Calculated properties

Compound; Symmetry; Case; Theory; Remark; Maximum zone-center phonon frequency (no LO-TO splitting) [cm-1]; measured
Mg2SnGeO6; R3; P = 4 GPa; SevenNet-0 (machine-learned potential); without LO-TO splitting; 647; -
HfMo; Cmmm; -; DFT-PBE; without LO-TO splitting; 171; -
Cd4Pb2S3Se3; P3m1; -; DFT (LDA); without LO-TO splitting; 291; -
SrMgAgN; F-43m; -; PET-OMat-S (machine-learned potential); without LO-TO splitting; 183; -
Hf2ZrS2Se4; -; two-dimensional (2D) nanosheet, uniaxial strain of +2.25% in the sheet plane, transverse to the shortest primitive vector, no Poisson relaxation; DFT-r2SCAN; without LO-TO splitting; 297; -
titanium orthosilicate; Cmmm; (010) plane strained biaxially by -1.6%; PET-OMat-S (machine-learned potential); without LO-TO splitting; 859; -
Ni2NCl; P42; -; SevenNet-l3i5 (machine-learned potential); without LO-TO splitting; 841; -
Zn3Se2Te; P-3m1; -; PET-OMat-S (machine-learned potential); without LO-TO splitting; 158; -
MgAg2Cd; Fm-3m; -; vdW-DF-C09; without LO-TO splitting; 232; -
rhenium; P63/mmc; -; DFT-PBEsol; without LO-TO splitting; 178; -
hexagonal-diamond germanium; P63/mmc; -; AM05; without LO-TO splitting; 291; highest zone-centre phonon 299 cm⁻¹ (4-layer polytype, powder, Raman)
Ba2SrPBi; P4/mmm; -; DFT (LDA); without LO-TO splitting; 243; -
Cs2AgGaCl6; P-3m1; +0.8% uniaxial strain along [0001]; SevenNet-l3i5+D3(BJ) (machine-learned potential); without LO-TO splitting; 257; -
hcp nickel; -; (11-20) plane strained biaxially by -2.4%, remaining dimensions unchanged; DFT-PBEsol; without LO-TO splitting; 347; -
NbVN2; P3m1; -; PET-OMAD-S (machine-learned potential); without LO-TO splitting; 652; -
CdInS2Cl; P2/m; -; DFT (LDA); without LO-TO splitting; 350; -
α-beryllium oxide; -; (10-10) plane strained biaxially by +0.8%; MACE-MPA-0 (machine-learned potential); without LO-TO splitting; 849; unstrained BeO (bromellite, P63mc): highest zone-centre phonon 1097 cm⁻¹ (Raman)
wurtzite mercury sulfide; -; -; PET-MAD-S 1.6 (machine-learned potential); without LO-TO splitting; 279; HgS (P3121): highest zone-centre phonon 342 cm⁻¹ (Raman and infrared spectroscopy)
L10 VIr; -; (001) plane strained biaxially by +1.5%; DFT-r2SCAN; without LO-TO splitting; 231; -
CuAl; Pm-3m; on the lattice of NiAl; DFT (LDA); without LO-TO splitting; 322; -
Ir3Si; Pm-3m; -; DFT-r2SCAN; without LO-TO splitting; 210; -
2H-GaAgO2; -; -; DFT-PBE; without LO-TO splitting; 651; GaAgO2 (3-layer polytype, R-3m): highest zone-centre phonon 674 cm⁻¹ (powder, Raman)
NbMoN2; P-6m2; -; PET-OMAD-S (machine-learned potential); without LO-TO splitting; 596; -
HfTiV2N4; P2/m; -; GFN1-xTB (tight binding); "doubtful: it relaxed to a cell whose proportions differ from the given one's by over 8%; without LO-TO splitting"; 518; -
Sr2ZrHfO6; Amm2; -; MACE-MPA-0 (machine-learned potential); without LO-TO splitting; 783; -
potassium tetrafluoropalladate(II); P4/mmm; -; DFT-PBEsol; without LO-TO splitting; 533; -
CdHgSe2; P3m1; +2.4% axial strain along [1-100] at fixed cross-section; optB88-vdW; without LO-TO splitting; 166; -
wurtzite indium antimonide; P63mc; -; PET-OMat-S (machine-learned potential); without LO-TO splitting; 163; InSb (zinc blende, F-43m): highest zone-centre phonon 180 cm⁻¹ (Raman spectroscopy)
Co3Pt2Ni3; P4mm; -; EAM (force field); without LO-TO splitting; 283; -
CsCaIBr2; P4/mmm; -; DFT-PBE; without LO-TO splitting; 179; -
Sn2Ge3Si3; Pm; -; GFN1-xTB (tight binding); without LO-TO splitting; 407; -
thallium bismuth sulfide; R-3m; (0001) plane strained biaxially by +1.5%, remaining dimensions unchanged; DFT-PBE; without LO-TO splitting; 224; -